First-principles data

Formula & Space group & System & Method & Remark & Result & measured \\
\hline
Au$_{2}$CuLa$_{4}$Ru & Pmm2 & - & PET-OMAD-S (machine-learned potential) & - & ΔE$_{f}$ -0.5 eV/atom & - \\
Ca$_{4}$Mg & I4/m & - & GGA-PBEsol & - & density of states N(E) averaged over approximately E$_{F}$ ± 0.2 eV 1.205 states/eV per atom & - \\
TaW2SnS8 & - & Cl substituting for S (next to 3 W) in a sheet, 1 in 32 & WC & doubtful: it includes the strain energy of another functional's geometry & substitutional energy 0.2 eV & - \\
BrCs$_{2}$I$_{3}$Sn & Immm & (100) facet, t$_{film}$ = 5.8 Å & r²SCAN & doubtful: the k-mesh, or the interpolation on it, may be too coarse & specific surface energy 0.1 J/m² & - \\
NiPSc & Pnma & (001) facet, t$_{film}$ = 10.5 Å & WC & - & density of states N(E) averaged over approximately E$_{F}$ ± 0.2 eV 0.544 states/eV per atom & - \\
Ba2MnO4 & I4/mmm & - & r²SCAN & not the ground state & unit cell dimension a 3.934 Å; lattice constant c 13.23 Å & - \\
TiTa2Ru4Al & P4/mmm & (110) surface, 4.4 Å film & PET-MAD-S 1.6 (machine-learned potential) & - & specific surface energy 2.5 J/m² & - \\
As$_{2}$AuCuK$_{4}$ & C2/m & neutral point defect V$_{\mathrm{Cu}}$, cell size N$_{atoms}$ = 32 & r²SCAN & - & average nearest-neighbor outward relaxation at the defect site 0.168 Å; largest displacement magnitude among host-lattice atoms 0.194 Å & - \\
KTlCl2 & R3m & (11-20) surface, 10.8 Å film & GGA-PBEsol & - & electron affinity (EA) 1.8 eV & - \\
Ba$_{4}$IrSr$_{5}$ & I4/mmm & neutral point defect Ir$_{\mathrm{i}}$, cell size N$_{atoms}$ = 30 & r²SCAN & - & largest displacement magnitude among host-lattice atoms 0.242 Å & - \\
Cs3RbK2Sb2 & P3m1 & - & GGA-PBEsol & - & lowest zone-center optical phonon frequency (negative if imaginary) 30.40 1/cm & - \\
Ag$_{8}$Au$_{3}$ & C2/m & (100) facet, t$_{film}$ = 13.1 Å & HSE06 & - & WF 4.2 eV & - \\
IPSrZr & R3m & (11$\bar{2}$0) facet, t$_{film}$ = 6.1 Å & LDA & - & density of states N(E) averaged over approximately E$_{F}$ ± 0.2 eV 0.710 states/eV per atom & - \\
InP & P42/mnm & (001) surface, 6.2 Å film & vdW-DF3-opt2 & - & valence band maximum below the vacuum level 5.3 eV & InP (F-43m): ionisation energy 5.75 eV \\
1T-palladium diselenide & - & (11$\bar{2}$0) facet, t$_{film}$ = 5.6 Å & rMGGAC & - & WF 5.5 eV & PdSe2 (puckered pentagonal layered, Pbca): work function 4.88 eV (film, 20 layers, Kelvin probe force microscopy) \\
Cu$_{3}$S$_{3}$SeV & R3m & point defect Sb$_{\mathrm{S}}$, on 1 of 12 sublattice sites & r²SCAN+rVV10 & doubtful: it includes the strain energy of another functional's geometry & substitutional energy 2.5 eV & - \\
AgCaPdSi$_{2}$ & I$\bar{4}$m2 & (100) facet, t$_{film}$ = 6.3 Å & rMS-RPBEl & - & WF 4.0 eV & - \\
O$_{3}$PdRa$_{2}$ & Immm & (001) facet, t$_{film}$ = 20.2 Å & HSE12s & doubtful: this k-mesh is coarse for a metal & electron affinity (EA) 1.2 eV & - \\
Rb2CdSnCl6 & R-3 & (10-10) surface, 8.7 Å film & GGA-PBEsol & - & electron affinity (EA) 3.4 eV & - \\
ordered HgS$_{0.5}$Te$_{0.5}$ & I$\bar{4}$2d & point defect Br$_{\mathrm{S}}$, on 1 of 8 sublattice sites & MS1 & doubtful: it includes the strain energy of another functional's geometry & substitutional energy -0.2 eV & - \\
ordered Cd$_{0.5}$Zn$_{0.5}$O & Cmc2$_{1}$ & (010) facet, t$_{film}$ = 6.3 Å & HSEsol & - & calculated minimum direct band gap 1.598 eV & - \\
PrCd2 & P6/mmm & (11-20) surface, 10.2 Å film & GGA-PBEsol & - & nearest-neighbor distance averaged over all atoms 2.970 Å; distance between the top and bottom atomic planes of the slab 7.875 Å; shortest interatomic contact 2.885 Å & - \\
PtS$_{4}$Ti & I4$_{1}$md & - & GGA-PBEsol & - & cell volume per atom 19 A^3/atom & - \\
BaSiO3 & P212121 & - & HSE06 & - & calculated VBM–CBM gap 6.4 eV & - \\
Ba$_{2}$LaO$_{6}$Ta & R$\bar{3}$ & point defect Ca$_{\mathrm{Ba}}$, on 1 of 8 sublattice sites & HSE06 & - & calculated max. energy gap near E$_{F}$ 5.247 eV; calculated occupied-unoccupied gap 5.247 eV & - \\
A-type yttrium oxide & - & point defect H$_{\mathrm{O}}$ (6-fold site), x_H = 5.56% & r²SCAN & - & unit cell dimension a 3.691 Å; lattice constant c 5.779 Å; average distance from the dopant site to its 6 nearest neighbors 2.680 Å; relative change in mean atomic volume 0.775 % & - \\
hafnium oxide (HfO$_{2}$) & P4$_{2}$/nmc & vanadium-on-Hf substitution, on 1 of 16 sublattice sites & HSE06 & - & unit cell dimension a 3.571 Å; lattice constant c 5.228 Å; average distance from the dopant site to its 4 nearest neighbors 1.813 Å; relative change in mean atomic volume 0.537 % & - \\
Au$_{2}$In$_{2}$Sn & P2$_{1}$/m & (010) facet, t$_{film}$ = 9.4 Å & LDA & doubtful & density of states N(E) averaged over approximately E$_{F}$ ± 0.2 eV 0.470 states/eV per atom & - \\
Zr3WN6 & Cmc21 & neutral Zr vacancy (site 2 of 2), 40-atom cell & HSE06 & - & calculated max. energy gap near E$_{F}$ 1.639 eV; calculated occupied-unoccupied gap 1.639 eV & - \\
BaCa$_{2}$OSb$_{2}$Sr & I4mm & (100) facet, t$_{film}$ = 4.8 Å & r²SCAN & - & nearest-neighbor distance averaged over all atoms 2.712 Å; distance between the top and bottom atomic planes of the slab 4.720 Å; shortest interatomic contact 2.274 Å & - \\
Ba3MgLa3Se8 & R-3m & neutral Mg-on-Se antisite (5-fold site), 30-atom cell & r²SCAN & - & density of states N(E) averaged over approximately E$_{F}$ ± 0.4 eV 0.358 states/eV per atom & - \\
Bi$_{2}$Ni$_{3}$Te$_{2}$ & C2/m & (001) facet, t$_{film}$ = 11.5 Å & r²SCAN & - & specific surface energy 0.4 J/m² & - \\